formula, space group, case, experiment, method, remark, result
Ga2InB3N6, P3m1, -, -, PET-MAD-S 1.6 (machine-learned potential), -, average volume per atom 9.2 Å³/atom
BaCaRu2O6, Imm2, -, -, LDA, doubtful: it includes the strain energy of another functional's geometry, formation energy from the elements -2.29 eV/atom
LaYCuS4, I4mm, -, -, LDA, -, DOS near E_F (about ±0.2 eV) 0.160 states/eV per atom
HfZrSn2Se8, -, "sheet, on the lattice of HfZrSn2S8", -, r²SCAN, -, VBM depth below vacuum 5.80 eV
RuAl2, I4/mmm, -, "RuAl2 (Fddd): band gap = 0.3 eV (polycrystal, 95% dense, Arrhenius fit of resistivity above 500 K)", r²SCAN+rVV10, -, calculated bandgap energy 0.00 eV
Mg2CdZnO4, Pmm2, -, -, r²SCAN, doubtful: it includes the strain energy of another functional's geometry, formation energy from the elements -2.15 eV/atom
HfSnGe2O8, I-4, +1.6% uniaxial strain parallel to [001], -, PBEsol, -, average volume per atom 10.4 Å³/atom
GeSi3O8, C2/m, -0.5% biaxial strain in the (100) plane, -, PBEsol, -, cell parameter a 8.531 Å; lattice parameter b 5.446 Å; c 4.234 Å; mass density 4.809 g/cm3; average nearest-neighbor distance ⟨d_NN⟩ 1.775 Å; shortest Ge–neighbor distance in the first coordination shell 1.856 Å